According to rev-vdW-DF2, 3R-tungsten disulfide (+1.5% shear strain between [1-100] and [11-20]) has a calculated smallest direct gap of 1.870 eV. As measured, unstrained WS2 (3R, R3m) has a smallest direct gap of 2.06 eV (77 K, A exciton transition energy, exciton binding not added). According to PBEsol, Mg2FeH6 in Fm-3m (at 20 GPa) (remark: without LO-TO splitting) has a highest zone-center phonon of 2056 cm-1. In experiments on Mg2FeH6 (Fm-3m) at ambient pressure, the highest zone-centre phonon is 1873 cm⁻¹ (Raman and inelastic neutron scattering). At the MACE-MPA-0 (machine-learned potential) level, TiCuAu in I4mm shows a volume of 15 Å³/atom. According to r2SCAN, In$_2$Bi$_2$S$_5$O in P1, No. 1 (-0.75% biaxial strain in the (010) plane) has a calculated band gap of 1.5 eV. According to r2SCAN, BiRbK$_2$F$_6$ in R3, No. 146 has an electron effective mass of 1.33 m_e. According to PET-MAD-S 1.6 (machine-learned potential), PdNa$_2$H$_6$ in Fm$\bar{3}$m, No. 225 has a longitudinal speed of sound in a polycrystal of 4.275 km/s, a transverse speed of sound in a polycrystal of 2.749 km/s and an elastic Debye temperature of 407.2 K. According to HSE06, NbTaCs$_2$O$_6$ in R3m, No. 160 has a calculated band gap of 4.1 eV. According to optB86b-vdW, Pt$_6$YB$_2$ in P6/mmm, No. 191 has a volume of 16 Å³/atom. At the HSE06 level, AlZnCu$_4$ in C2/m, No. 12 (+0.75% biaxial strain in the (100) plane) shows a calculated band gap of 0.0 eV. According to PBEsol+D3(BJ), Li2SrTiO4 in I-42m has a formation energy of -2.8 eV/atom. At the PBEsol level, PtFe$_2$ in Cmmm, No. 65 (remark: without LO-TO splitting) shows a highest zone-center phonon of 270 cm-1. At the vdW-DF3-opt2 level, IrMo$_2$Nb in Ama2, No. 40 (remark: doubtful: it includes the strain energy of another functional's geometry) shows a formation energy of -0.2 eV/atom. According to PET-OMat-S (machine-learned potential), GeSn$_9$ in R3m, No. 160 (remark: without LO-TO splitting) has a highest zone-center phonon of 200 cm-1. At the MACE-MPA-0 (machine-learned potential) level, Bi$_2$Ge$_2$O$_7$ in C2/m, No. 12 (at 12 GPa) shows a volume of 13 Å³/atom. According to PBEsol, magnesium selenide in P4$_2$/mnm, No. 136 (at 1.5 GPa) has a volume of 26 Å³/atom. According to PBEsol+DMFT, L12 Pt$_3$Co (+1.2% shear strain between [110] and [001]) has a largest lasting moment of a d shell in the paramagnet of 1.760 μB and a largest instantaneous moment of a d shell of 1.987 μB.